First-principles data

Crystal	Space group	Functional	Result	measured
TaNi3	P21/m, no. 11	r2SCAN-L	heat of formation -0.34 eV atom⁻¹	-
HgCl2	Pnma, no. 62	DFT (r2SCAN)	binding energy per atom relative to free atoms 1.79 eV atom⁻¹	cohesive energy = 1.84 eV per atom (heats of formation)
perovskite KCoF3	-	r2SCAN+U, at 300 K with vibrations	V/N 13.7 Å³/atom	volume = 13.49 Å³/atom (diffraction)
scheelite-type BaMoO4	I41/a, no. 88	optB86b-vdW	bulk modulus 64 GPa	bulk modulus = 56 GPa (scheelite, high-pressure synchrotron powder X-ray diffraction)
kagome CsTi3Bi5	-	BEEF-vdW	lattice parameter a 5.862 Å; c lattice constant 10.003 Å	-
AgIO3	Pca21, no. 29	HSE06+D3	calculated bandgap 3.97 eV	band gap = 3.4 eV (approximate value)
YTe3	Cmcm, no. 63	PBE0	lattice parameter a 4.295 Å; lattice parameter b 26.263 Å; c lattice constant 4.319 Å	-
hercynite (FeAl2O4)	-	DFT (LDA)	elastic modulus C33 296 GPa; elastic modulus C44 104 GPa; elastic modulus C66 104 GPa	C44 = 133.5 GPa (hercynite, spinel, single crystal, 298 K)
CsCl-type RuGa	-	BEEF-vdW	lattice parameter a 3.041 Å	a = 3.01 Å (diffraction)
CoPS3	C2/m, no. 12	r2SCAN+rVV10	vL 4.61 km s⁻¹; S-wave velocity VS 2.67 km s⁻¹; ΘD 292 K	-
marcasite-type OsP2	-	HSE06+D3	lattice parameter a 5.045 Å; lattice parameter b 5.840 Å; c lattice constant 2.871 Å	a = 5.101, b = 5.902, c = 2.918 Å (on the paper's own axes)
LiSrBO3	P21/c, no. 14	DFT (r2SCAN)	lattice parameter a 6.478 Å; lattice parameter b 6.699 Å; c lattice constant 7.682 Å; unit cell parameter beta 122.64 deg	a = 6.476, b = 6.684 Å (diffraction, on the paper's own axes)